{"formula": "Zn3Pb2S4Se", "sg": "I-4m2", "case": "on the lattice of Zn3Hg2S4Se", "xc": "HSE", "theoretical smallest direct gap [eV]": 1.404}
{"formula": "CoPt₂Al₅ intermetallic", "sg": "#139", "xc": "EAM (force field)", "elastic constant C44 [GPa]": 62.74, "Poisson's ratio (Hill average)": 0.343, "longitudinal speed of sound in a polycrystal [km/s]": 5.128, "transverse speed of sound in a polycrystal [km/s]": 2.507, "elastic Debye temperature [K]": 339.9}
{"formula": "Nb3Sb2", "sg": "R-3m", "xc": "r²SCAN+D3(BJ)-ATM", "volume [Å³/atom]": 21.1}
{"formula": "Sc₂Ga₃ intermetallic", "sg": "#71", "xc": "OFR2", "density of states within about 0.2 eV of the Fermi level [states/eV per atom]": 0.699}
{"formula": "MgHg₅S₂Te₄", "sg": "#156", "case": "+2.4% biaxial strain in the (0001) plane, other dimensions held", "xc": "DFT-LDA", "energy relative to the unstrained cell [meV/atom]": 11.15, "mean in-plane stress, positive in tension [GPa]": 2.394}
{"formula": "ZnNi5", "sg": "Cmmm", "xc": "HSE", "remark": "doubtful: it includes the strain energy of another functional's geometry", "formation energy [eV/atom]": -0.10}
{"formula": "Li₁₄P₂N₆O₃", "sg": "#147", "case": "+2.4% biaxial strain in the (0001) plane", "xc": "r²SCAN", "lattice constant a [Å]": 5.760, "lattice constant c [Å]": 7.846, "density [g/cm³]": 2.144, "mean distance to the nearest neighbour [Å]": 1.865, "shortest distance from O to its first shell of neighbours [Å]": 1.751, "longest distance from O to its first shell of neighbours [Å]": 2.036, "expt.": "unstrained Li14P2N6O3 (P-3): a = 5.688, c = 8.085 Å (powder X-ray diffraction)"}
{"formula": "calcium niobium iron sulfide (Ca₃NbFe₂S₉)", "sg": "#164", "case": "on the lattice of Sr3NbFe2S9", "xc": "r²SCAN", "density of states within about 0.4 eV of the Fermi level [states/eV per atom]": 0.381, "spin polarisation near the Fermi level [%]": -26.35, "largest spin moment on one atom [μB]": 3.292}
{"formula": "calcium iron nitride (CaFeN₃)", "sg": "#63", "xc": "GGA-PBEsol", "formation energy [eV/atom]": -0.46}
{"formula": "Rb₂PdBrCl₂I", "sg": "#38", "xc": "HSE", "remark": "doubtful", "hole mass (harmonic mean over directions) [m_e]": 1.809}
{"formula": "UNi₅ intermetallic", "sg": "#216", "case": "+2% biaxial strain in the (001) plane", "xc": "r²SCAN+SOC", "energy relative to the unstrained cell [meV/atom]": 8.287, "mean in-plane stress, positive in tension [GPa]": 5.177}
{"formula": "zinc gallium sulfide (ZnGa₂S₄)", "sg": "#164", "xc": "SOGGA11-X", "theoretical band gap [eV]": 3.54}